{"compound": "KBa6Ag3Te14", "space_group": "#193", "method": "r²SCAN+rVV10", "volume [Å³/atom]": 34.6}
{"compound": "RbGaSnTe4", "space_group": "#125", "method": "r²SCAN+rVV10", "volume [Å³/atom]": 39.1}
{"compound": "Ba2CaFeMo2O9", "space_group": "#7", "method": "r2SCAN", "volume [Å³/atom]": 12.9}
{"compound": "Ga2Al4O9", "space_group": "#185", "method": "r2SCAN", "volume [Å³/atom]": 9.7}
{"compound": "Nb3BN", "space_group": "#148", "method": "r2SCAN", "volume [Å³/atom]": 13.2}
{"compound": "CdZn5Se3S3", "space_group": "#26", "method": "HSE06", "volume [Å³/atom]": 22.3}
{"compound": "LiAgSe", "space_group": "P4/mmm", "method": "r²SCAN+D4", "volume [Å³/atom]": 19.5}
{"compound": "Ru6Au7Ge2Si3", "space_group": "#123", "method": "r2SCAN", "volume [Å³/atom]": 14.8}
{"compound": "CoIrSb6", "space_group": "#12", "method": "r2SCAN", "volume [Å³/atom]": 24.3}
{"compound": "MnCo3", "space_group": "#194", "method": "r2SCAN", "volume [Å³/atom]": 11.5}
{"compound": "WO3", "space_group": "P6", "method": "r2SCAN", "volume [Å³/atom]": 14.3, "experiment": "WO3 (P21/c): volume 13.22 Å³/atom (diffraction)"}
{"compound": "Nd2MnN2", "space_group": "#139", "method": "SCAN", "volume [Å³/atom]": 16.8}
{"compound": "Y2Bi2O7", "space_group": "#4", "method": "r2SCAN", "volume [Å³/atom]": 14.6}
{"compound": "Ti5C4H", "space_group": "#87", "method": "r2SCAN", "volume [Å³/atom]": 10.2}
{"compound": "V2O5 (divanadium pentoxide)", "space_group": "#85", "method": "r²SCAN+rVV10", "volume [Å³/atom]": 12.0, "experiment": "V2O5 (Pmmn): volume 12.91 Å³/atom (diffraction)"}
{"compound": "Re6CN", "space_group": "P-6m2", "method": "r2SCAN", "volume [Å³/atom]": 12.3}